Computed values

HSE06 predicts that luzonite-type InGa3P4 (P-43m) has a calculated smallest valence-to-conduction band separation at the same k-point of 2.04 eV, a calculated Eg (with SOC) of 2.00 eV, a crystallographic density Dx of 4.30 g/cm3 and an E_compound − E_competing phases of 24 meV/atom.
r2SCAN gives Ta2LaCsO7 (Pmc2_1) a calculated smallest valence-to-conduction band separation at the same k-point of 3.16 eV.
HSE06 predicts that Bi2HfS5 (Pnma) has a calculated smallest valence-to-conduction band separation at the same k-point of 1.76 eV and a calculated Eg (with SOC) of 1.04 eV.
HSE06 predicts that Ga3CuAs2Se2 (P-4m2) has a calculated smallest valence-to-conduction band separation at the same k-point of 0.97 eV and a calculated Eg (with SOC) of 0.89 eV.
HSE06 gives LiAg2GaF6 (P21/c) a calculated smallest valence-to-conduction band separation at the same k-point of 4.18 eV.
HSE06 gives RuP2O6 (C2/c) a calculated smallest valence-to-conduction band separation at the same k-point of 3.65 eV and a calculated Eg (with SOC) of 3.59 eV.
HSE06 predicts that Nd4C3O4 (P2/m) (remark: 4f levels left out) has a calculated smallest valence-to-conduction band separation at the same k-point of 2.04 eV.
HSE06 predicts that VNiAgO4 (P4_122) has a calculated smallest valence-to-conduction band separation at the same k-point of 2.90 eV.
HSE06 gives Cs4TeO5 (I4) a calculated smallest valence-to-conduction band separation at the same k-point of 3.62 eV.
HSE06 predicts that V6Ca10O25 (P-6) has a calculated smallest valence-to-conduction band separation at the same k-point of 3.81 eV.
HSE06 gives Au2Ca2O7 (Imma) a calculated smallest valence-to-conduction band separation at the same k-point of 1.80 eV.
HSE06 gives antiperovskite SnCa3O a calculated smallest valence-to-conduction band separation at the same k-point of 0.35 eV.
HSE06 predicts that ordered Hf0.5Zr0.5O2 (P2_1/c) has a calculated smallest valence-to-conduction band separation at the same k-point of 5.69 eV.
HSE06 gives ordered Ga1.5Al0.5O3 (R-3) a calculated smallest valence-to-conduction band separation at the same k-point of 5.42 eV. In the lab, Ga1.5Al0.5O3 (alloy, monoclinic beta, C2/m) shows a band gap of 5.15 eV (film, XPS energy loss onset).
HSE06 gives V3Mn2Cu2NaO12 (C2/c) a calculated smallest valence-to-conduction band separation at the same k-point of 0.93 eV.
HSE06 predicts that PdAlGe2Ir2Te3 (P21/c) has a calculated smallest valence-to-conduction band separation at the same k-point of 1.08 eV.
HSE06 gives BiAuO3 (Pbcm) a calculated smallest valence-to-conduction band separation at the same k-point of 2.30 eV, a calculated Eg (with SOC) of 1.86 eV, a crystallographic density Dx of 10.06 g/cm3 and an E_compound − E_competing phases of 2 meV/atom.
r2SCAN gives ZrTeO5 (C2/c) a calculated smallest valence-to-conduction band separation at the same k-point of 3.01 eV.
optB86b-vdW gives Ge3Se5F2 (P2_1) a calculated smallest valence-to-conduction band separation at the same k-point of 1.36 eV and a calculated Eg (with SOC) of 1.23 eV.
HSE06 gives Ba2Sr2ZnSc2HfO8Te2 (I-4m2) a calculated smallest valence-to-conduction band separation at the same k-point of 3.07 eV and a calculated Eg (with SOC) of 2.80 eV.
HSE06 predicts that Cs2SiAs2 (Ibam) has a calculated smallest valence-to-conduction band separation at the same k-point of 2.23 eV and a calculated Eg (with SOC) of 1.78 eV.
r²SCAN+U+rVV10 predicts that Ti3Sc2Cs2O10 (C2/c) has a calculated smallest valence-to-conduction band separation at the same k-point of 3.00 eV.
HSE06 gives Y4C7 (P2_1/c) a calculated smallest valence-to-conduction band separation at the same k-point of 1.23 eV and a calculated Eg (with SOC) of 1.18 eV.
HSE06 gives ZnCN2 (I-42d) a calculated smallest valence-to-conduction band separation at the same k-point of 5.30 eV.